r2SCAN gives VTiC<sub>2</sub> in P-6m2 a density of states within about 0.2 eV of the Fermi energy of 0.474 states/eV per atom and an average electron speed at the Fermi level of 4.309 10⁵ m/s.
WC predicts that Ta<sub>2</sub>WMo<sub>2</sub> in I4mm ((001)-plane biaxial strain: -1.5%) has a density of states within about 0.2 eV of the Fermi energy of 0.489 states/eV per atom.
PBEsol gives a sheet of InGaSe2 (remark: without LO-TO splitting) a highest phonon wavenumber at q = 0 (without LO–TO splitting) of 273 1/cm.
LDA gives Ga2InB3As6 in P3m1 an E<sub>form</sub> of 0.22 eV atom⁻¹.
PBEsol predicts that lead(II) zirconate in Amm2 has a computed lowest direct bandgap of 2.842 eV.
PET-OMat-S (machine-learned potential) gives WMoN<sub>2</sub> in Pmm2 a G<sub>VRH</sub> of 133.2 GPa and a polycrystalline Young's modulus (Hill) of 355.1 GPa.
LDA predicts that Ti<sub>4</sub>AlC<sub>2</sub>As in P-6m2 has a density of states within about 0.2 eV of the Fermi energy of 0.581 states/eV per atom.
rev-vdW-DF2 predicts that As<sub>2</sub>SiWO<sub>8</sub> in Pm has a cell volume per atom of 14.8 Å³/atom.
HSE06@PBE gives Mo2S3Se in P3m1 (+3.6% shear strain between [11-20] and [0001]) a computed lowest direct bandgap of 1.962 eV.
GFN1-xTB (tight binding) predicts that Co<sub>2</sub>NiSi<sub>6</sub> in I4/mmm (ε_[110] = -2%, uniaxial) has a cell volume per atom of 14.0 Å³/atom.
PBE+D3(BJ) predicts that ZrS2 in P-3m1 has an elastic stiffness constant C<sub>33</sub> of 45.66 GPa, an elastic stiffness constant C<sub>44</sub> of 12.49 GPa and a Poisson's ratio ν<sub>H</sub> in the Hill approximation of 0.214.
PBEsol gives Ti<sub>4</sub>PdPt<sub>3</sub>Ge<sub>4</sub> in P-43m a cell volume per atom of 17.2 Å³/atom.
CHGNet 0.3.0 (machine-learned potential) gives ScGaAl<sub>2</sub>O<sub>6</sub> in R3 a cell volume per atom of 9.8 Å³/atom.
PW91 gives ScAlN<sub>2</sub> in P4/mmm a reciprocal of the direction-averaged inverse hole effective mass of 0.289 mₑ.
MACE-MPA-0+D3(BJ) (machine-learned potential) gives CdZnAl<sub>4</sub>O<sub>8</sub> in F-43m a longitudinal wave velocity of the polycrystalline aggregate of 7.724 km/s, a polycrystalline shear wave velocity of 3.979 km/s and a Debye temperature from elastic constants of 614.3 K.
LDA predicts that cubic barium zirconium oxide has a static dielectric constant ε<sub>0</sub> of 59.6. When BaZrO3 (Pm-3m) is measured, the static permittivity is 43 (cubic perovskite).
MACE-MPA-0 (machine-learned potential) gives rock-salt InN in Fm-3m (-1.5% biaxial strain in the (001) plane) a wavenumber of the lowest-lying optical phonon at the Brillouin zone centre (negative if imaginary) of 134.8 1/cm.
rSCAN gives Co<sub>5</sub>Pt<sub>3</sub>Ni<sub>2</sub> in P4/mmm a net magnetic moment μ of 1.23 μB/atom.
PBE+D3(BJ) predicts that Ti<sub>2</sub>S<sub>3</sub>Se in P3m1 has a cell volume per atom of 19.0 Å³/atom.
TPSS gives K2TlIn in F-43m (-2.4% uniaxial strain along [110]) a density of states within about 0.2 eV of the Fermi energy of 0.246 states/eV per atom and an average electron speed at the Fermi level of 5.455 10⁵ m/s.
PBEsol gives AuAgGa<sub>2</sub> in Fm-3m a density of states within about 0.2 eV of the Fermi energy of 0.378 states/eV per atom and an average electron speed at the Fermi level of 11.19 10⁵ m/s.
r2SCAN gives Ag<sub>2</sub>Mg<sub>2</sub>CO in R3m (remark: doubtful: it includes the strain energy of another functional's geometry) an E<sub>form</sub> of -0.05 eV atom⁻¹.
PBEsol predicts that alpha-quartz GeO2 in P3121 (remark: without LO-TO splitting) has a highest phonon wavenumber at q = 0 (without LO–TO splitting) of 902 1/cm. Experimentally, it has a highest zone-centre phonon of 960 cm⁻¹ (Raman).
PET-OMat-S (machine-learned potential) gives GeHf2N4 in Pm a wavenumber of the lowest-lying optical phonon at the Brillouin zone centre (negative if imaginary) of -123.6 1/cm.
r²SCAN+D4 gives Bi<sub>5</sub>SbSe<sub>4</sub>Te<sub>5</sub> in Cm an electron effective mass of 0.19 mₑ.
LAK gives ZrHfO4 in Cmmm a computed lowest direct bandgap of 4.288 eV.
r²SCAN+D3(BJ) gives K<sub>2</sub>ZnSiH<sub>8</sub> in P3m1 an electron effective mass of 0.88 mₑ.
r2SCAN gives MgHgIn4S8 in F-43m (+3% biaxial strain in the (110) plane) a cell volume per atom of 23.8 Å³/atom.
revPBE gives GaGe<sub>3</sub> in Fm-3m (remark: doubtful) a density of states within about 0.2 eV of the Fermi energy of 0.572 states/eV per atom and an average electron speed at the Fermi level of 9.742 10⁵ m/s.
revTPSS predicts that GeSi<sub>4</sub>C<sub>5</sub> in P3m1 (lattice fixed to that of HfSi<sub>4</sub>C<sub>5</sub>) has a computed lowest direct bandgap of 2.820 eV.
rVV10 gives Ti<sub>3</sub>Cu in Pm-3n (lattice fixed to that of Ti<sub>3</sub>Au) (remark: doubtful: the average over energy may be far from the value at the Fermi level itself, and can even change the other way) a density of states within about 0.2 eV of the Fermi energy of 1.468 states/eV per atom.
r2SCAN gives dibismuth tetroxide in P4<sub>2</sub>/mnm (P = 8 GPa) a cell parameter a of 4.998 Å, a lattice parameter c of 3.512 Å, a volumetric mass density of 9.121 g/cm3, a mean distance to the closest neighbouring atom of 2.175 Å, a distance from bismuth to the closest atom in its first coordination shell of 2.175 Å and a maximum first-shell Bi–neighbour separation r<sub>max</sub> of 2.220 Å.